Computed values

SeSiU [I4/mmm]
functional: GGA-PBEsol
volume: 20 Å³/atom

AlZnZr2(010) slab [Amm2], thickness t = 8.4 Å
functional: DFT-LDA
density of states within about 0.2 eV of the Fermi level: 1.247 states/eV per atom

Mo2Ta5(001) slab [C2/m], thickness t = 7.2 Å
functional: r²SCAN
mean distance to the nearest neighbour: 2.666 Å
distance between the film's outermost nuclei: 5.863 Å
shortest distance between two atoms: 2.601 Å

aluminate sodalite Al6Cd4O12S, neutral aluminum vacancy (V_Al), periodic cell with 46 atoms
functional: r2SCAN+D4
net spin moment of the cell: 3 μB
largest spin moment on one atom: 0.602 μB

L21 Co2MnSn
functional: GGA-PBEsol
volume: 13 Å³/atom
experiment: volume 13.57 Å³/atom (diffraction)

C6Si4TaTi [P3m1], germanium-for-silicon substitution (Ge_Si) (site 1 of 4), on 1 of 16 sublattice sites
functional: DFT-LDA
density of states within about 0.4 eV of the Fermi level: 0.180 states/eV per atom

Ag4BaMg2Zn [R-3m], neutral magnesium-on-barium antisite defect (Mg_Ba), 32-atom host supercell, chemical potentials taken from the elemental phases
functional: PET-OMAD-S (machine-learned potential)
formation energy: 1.2 eV

SnTi2 [P6_3/mmc], bismuth-for-titanium substitution (Bi_Ti) (11-fold site), on 1 of 24 sublattice sites
functional: DFT-LDA
remark: doubtful: it includes the strain energy of another functional's geometry
substitution energy: 3.0 eV

PoS [P1], neutral polonium vacancy (V_Po) (1-fold site), periodic cell with 24 atoms
functional: r²SCAN
calculated widest gap near the Fermi level: 0.357 eV
calculated gap between filled and empty levels: 0.000 eV

GaMgN3Sn [Cc], neutral gallium-on-tin antisite defect (Ga_Sn), 36-atom host supercell, chemical potentials taken from the elemental phases
functional: PET-OMat-S (machine-learned potential)
formation energy: -0.1 eV

AsCo3O8 [R-3m], tellurium-for-arsenic substitution (Te_As), on 1 of 4 sublattice sites
functional: GGA-PBEsol
substitution energy: 0.8 eV

Cu2Nb [P6_3/mmc]
functional: GGA-PBEsol
remark: without LO-TO splitting
highest zone-center phonon frequency: 348 cm-1

V8Mo [I4/mmm], (100) surface, 17.9 Å film
functional: r²SCAN
work function: 3.7 eV

PdZn3 [I4/mmm], (100) surface, 3.8 Å film
functional: GGA-PBEsol
remark: doubtful
density of states within about 0.2 eV of the Fermi level: 0.415 states/eV per atom

HfN4Nb2Zr [P3m1], neutral hafnium vacancy (V_Hf), periodic cell with 32 atoms
functional: HSE
density of states within about 0.4 eV of the Fermi level: 0.239 states/eV per atom

B5H3O11Sr2 [C2], neutral boron self-interstitial (B_i), 42-atom host supercell, chemical potentials taken from the elemental phases
functional: HSE
formation energy: 2.3 eV

Al2Co2Cu2HfTi [P-4m2]
functional: r²SCAN
density of states within about 0.4 eV of the Fermi level: 0.681 states/eV per atom

Al3HfNi4 [R-3m], cadmium-for-aluminum substitution (Cd_Al) (8-fold site), on 1 of 12 sublattice sites
functional: GGA-PBEsol
density of states within about 0.4 eV of the Fermi level: 0.510 states/eV per atom

Pt3Sr2Zn6(10-10) slab [P-62m], thickness t = 6.7 Å
functional: r2SCAN+SOC
calculated band gap: 0.0 eV

MoTe8Ti2Zr, neutral titanium vacancy (V_Ti) in a sheet, periodic cell with 24 atoms
functional: GGA-PBEsol
remark: not the ground state
work function: 4.9 eV

In2S2Se [C2/c]
functional: GGA-PBEsol
density of states within about 0.4 eV of the Fermi level: 0.265 states/eV per atom

AlB2N3 [P6_3mc]
functional: r2SCAN0
calculated widest gap near the Fermi level: 6.406 eV
calculated gap between filled and empty levels: 6.406 eV

Cu3MgZn2(10-10) slab [P6_3/mmc], thickness t = 10.8 Å
functional: WC
remark: doubtful: it includes the strain energy of another functional's geometry
surface energy: 2.0 J/m2

AlGaSb2 [Pmm2], tin-for-gallium substitution (Sn_Ga) (site 3 of 3), on 1 of 6 sublattice sites
functional: r²SCAN
calculated widest gap near the Fermi level: 0.684 eV
calculated gap between filled and empty levels: 0.000 eV

S2Ti [I4_1/amd], gadolinium-for-titanium substitution (Gd_Ti), on 1 of 8 sublattice sites
functional: GGA-PBEsol
calculated gap between filled and empty levels: 0.000 eV

Hf3Mo2Pd [Cmmm]
functional: TM
density of states within about 0.2 eV of the Fermi level: 1.004 states/eV per atom

NiSiTa [Pnma], neutral nickel-on-tantalum antisite defect (Ni_Ta), periodic cell with 24 atoms
functional: r²SCAN
remark: doubtful: the result may have an error that comes from the set-up or the analysis
mean outward shift of the defect site's first shell of neighbours: -0.015 Å

La2PdZnO6 [R-3]
functional: sX-LDA
calculated widest gap near the Fermi level: 3.072 eV
calculated gap between filled and empty levels: 3.072 eV

NbS12V3 [P1]
functional: rev-vdW-DF2
remark: doubtful
energy of mixing from NbS3 and VS3 in the P-1 structure: 12.98 meV/atom

Al4CoNi3 [Pmmm], gold-for-nickel substitution (Au_Ni) (site 2 of 2), on 1 of 12 sublattice sites
functional: TM
spin polarisation near the Fermi level: -1.55 %
largest spin moment on one atom: 0.471 μB

MoTe2 [P-6m2], freestanding sheet, 1L
functional: r2SCAN+rVV10
electron affinity: 3.9 eV
experiment: MoTe2 (P63/mmc): electron affinity 4.14 eV (film, 5.6 nm, UPS valence edge combined with the Tauc gap)

As2B8BiP2Sb3 [Pm]
functional: GGA-PBEsol
formation energy: 0.3 eV/atom